Simulation summary

| formula | symmetry | system | method | remark | result | measured |
|---|---|---|---|---|---|---|
| HfTiS4 | C2/c | - | SCAN+rVV10 | - | enthalpy of formation -1.69 eV per atom | - |
| Cu2O | Pn-3m | +1.5% uniaxial strain along [111] | rigid-ion Morse (force field) | - | cell volume per atom 13.0 Å3/atom | unstrained Cu2O (Pn-3m): volume = 12.97 Å³/atom (diffraction) |
| SrZn2CdGa | I4mm | - | PBEsol | - | product of resistivity and electron mean free path in the ab plane 11.79 10⁻¹⁶ Ω m²; ρλ figure of merit for c-axis transport 13.31 10⁻¹⁶ Ω m²; Poisson's ratio (Hill) 0.313; polycrystalline longitudinal sound velocity 3.710 km s⁻¹; S-wave velocity of the polycrystalline material 1.935 km s⁻¹; Debye temperature derived from elastic moduli 232.7 K | - |
| Ba2La2Ag2SeS5 | Cm | - | PBEsol | - | cell volume per atom 25.9 Å3/atom | - |
| Rh4Au | I4/m | - | PET-MAD-S 1.6 (machine-learned potential) | - | cell volume per atom 14.5 Å3/atom | - |
| Ga3InP3Sb | P3m1, no. 156 | -1.6% biaxial strain in the (11-20) plane | r2SCAN | - | out-of-plane strain ε⊥ for the (11-20) orientation 1.155 % | - |
| ZrMnZn4 | F-43m | - | MACE-MPA-0 (machine-learned potential) | - | polycrystalline shear modulus in the Voigt-Reuss-Hill approximation 39.68 GPa; isotropic Young's modulus in the Voigt–Reuss–Hill (VRH) scheme 102.4 GPa; stiffness matrix element C11 128.7 GPa; stiffness matrix element C12 57.63 GPa; stiffness matrix element C44 42.72 GPa; Poisson's ratio (Hill) 0.290 | - |
| Ca6S5Se | C2/m, no. 12 | -2% uniaxial strain along [100] | vdW-DF3-opt2 | - | calculated lowest direct bandgap 2.766 eV | - |
| Hg2Ge2P3Sb | C2, no. 5 | - | HISS+SOC | - | cell volume per atom 23.7 Å3/atom | - |
| Al3GaInSb5 | R3m, no. 160 | - | LDA | - | calculated E_gap 0.19 eV | - |
| Zr2N2Se | P63/mmc, no. 194 | - | PBEsol | without LO-TO splitting | highest optical phonon frequency at Γ 629 cm-1 | - |
| SrZn2Cl5F | Cm | - | r2SCAN | - | electron effective mass 0.56 m_e | - |
| IrTi2 | I4/mmm, no. 139 | - | PBEsol | - | intrinsic resistivity at 300 K 8.8 μΩ cm | - |
| AgAuRb2Se2 | C2/m, no. 12 | - | r2SCAN | - | mean bond length between the Ag site and its 2 nearest neighbours 2.504 Å | - |
| AlCrO2Cl2 | Pmm2 | - | HSE06+D3 | without LO-TO splitting | highest optical phonon frequency at Γ 710 cm-1 | - |
| Sc2MgSeSTe2 | P1, no. 1 | - | HLE17 | doubtful | directional harmonic mean hole mass ⟨1/mh*⟩⁻¹ 2.585 m_e | - |
| Y2ZnCu2Se5 | Cm, no. 8 | - | r2SCAN | - | enthalpy of formation -1.12 eV per atom | - |
| Bi2ZnF8 | C2/m, no. 12 | - | PBEsol | - | bulk elastic modulus 68 GPa | - |
| Ga4TeSeS2 | Cm, no. 8 | +2% biaxial strain in the (100) plane, other dimensions held | vdW-DF-C09 | - | calculated lowest direct bandgap 0.408 eV | - |
| AlInAsSb | Pmmn, no. 59 | - | HSE06 | doubtful: it includes the strain energy of another functional's geometry | enthalpy of formation 0.01 eV per atom | - |
| MgHfRuPt | F-43m | - | r2SCAN | - | enthalpy of formation -0.82 eV per atom | - |
| IrBaSiO6 | P312, no. 149 | -2% uniaxial strain along [11-20] | r2SCAN | - | cell volume per atom 13.8 Å3/atom | - |
| La2MgSiO6 | R-3, no. 148 | on the lattice of MgY2SiO6 | HSE06 | - | calculated E_gap 5.37 eV | - |
| SnTi2ZrS8 | P2/m, no. 10 | -0.75% biaxial strain in the (001) plane | r2SCAN+D3(BJ) | without LO-TO splitting | highest optical phonon frequency at Γ 387 cm-1 | - |
| MgGeO3 | P21/m, no. 11 | +1.2% biaxial strain in the (001) plane | SevenNet-0+D3(BJ) (machine-learned potential) | - | cell volume per atom 12.3 Å3/atom | unstrained MgGeO3 (C2/c): volume = 10.88 Å³/atom (293 K, diffraction) |
| InGaSb2 | Pmm2 | - | HSE12s+SOC | - | average DOS within approximately ±0.2 eV of the Fermi level 0.342 states/eV per atom | - |
| Mg2BaSb2 | I4/mmm, no. 139 | - | r2SCAN | - | cell volume per atom 31.0 Å3/atom | Mg2BaSb2 (P-3m1): volume = 31.92 Å³/atom (diffraction) |
| SnTe3 | P4/mmm, no. 123 | - | WC | - | cell volume per atom 31.1 Å3/atom | - |
| TiLi4S4 | I-42m, no. 121 | - | HSE06 | - | lowest optical-branch frequency at the BZ center (negative for an imaginary mode) 119.3 cm-1 | - |
| Nb2O5 | Fdd2, no. 43 | - | PBEsol | - | lowest optical-branch frequency at the BZ center (negative for an imaginary mode) 24.83 cm-1; ⟨ε∞⟩ 2.744; direction-averaged n(0) 1.657 | Nb2O5 (B, C2/c): refractive index = 2.64 (at 632.8 nm) |
| KCl | Cmcm | - | r2SCAN | - | a-axis length 5.347 Å; cell length b 9.255 Å; c 6.241 Å; crystallographic density Dx 1.603 g/cc; average nearest-neighbor distance 3.086 Å; mean Cl–neighbor distance (5 nearest neighbors) 3.100 Å | KCl (sylvine, cubic, Fm-3m): density = 1.99 g/cm³ |
| Cu3NaO2 | P-3m1, no. 164 | - | AM05 | - | enthalpy of formation -0.47 eV per atom | - |